rhombohedral KSe$_{2}$Ti [R3m, rhombohedral], biaxially strained by -4.5% in the (0001) plane, cell otherwise fixed by AM05 → electronic density of states near the Fermi level (within about 0.2 eV) 0.591 states/eV per atom, average v$_{F}$ 3.228 10⁵ m/s, maximum atom-resolved spin moment 0.000 μ_B
MgZnO2 [Cm], +3% uniaxial strain along [010] by BLYP → harmonic average of the effective mass of holes over crystal directions 1.145 m_e
tetragonal ordered In$_{0.875}$Al$_{0.125}$P [P$\bar{4}$2m, tetragonal] by PBEsol (remark: doubtful: it includes the strain energy of another functional's geometry) → formation energy per atom -0.3 eV per atom
Na2Te [Fm-3m] by LDA → mean atomic volume 30 Å^3/atom [experiment: volume 32.60 Å³/atom (diffraction)]
half-Heusler MgAuSn [F-43m], +2.4% uniaxial strain along [110], other dimensions held by PET-OMAD-S (machine-learned potential) → energy difference ΔE with respect to the unstrained lattice 4.292 meV per atom, uniaxial stress (tension positive) 2.571 GPa
triclinic AlCsO$_{4}$Si [P1, triclinic] by HSE06 → calculated band gap 5.7 eV
cubic Cs$_{3}$Sb by PET-OMat-S (machine-learned potential) → formation energy per atom -0.3 eV per atom
2H-AgCoO$_{2}$ [P6$_{3}$/mmc, hexagonal] by PBEsol → mean atomic volume 11 Å^3/atom
trigonal MnO$_{2}$Zn [P3m1, trigonal], antiferromagnetic order between adjacent (10$\bar{1}$0) planes by PBE+U → maximum atom-resolved spin moment 4.403 μ_B
orthorhombic BiNbO$_{6}$Pb$_{2}$ [Amm2, orthorhombic], -1% [001] uniaxial strain by PBE → mean atomic volume 18 Å^3/atom
kyawthuite (BiO$_{4}$Sb), applied [010]–[001] shear of +3.6% by HSE06@PBE → calculated band gap 4.1 eV
orthorhombic AlAs$_{3}$GaIn [Pmm2, orthorhombic], +1.5% [001] uniaxial strain, lateral dimensions fixed by PBEsol → mean distance to the closest neighbouring atom 2.500 Å, smallest first-neighbour distance of arsenic 2.466 Å, largest As–ligand distance in the first coordination shell 2.626 Å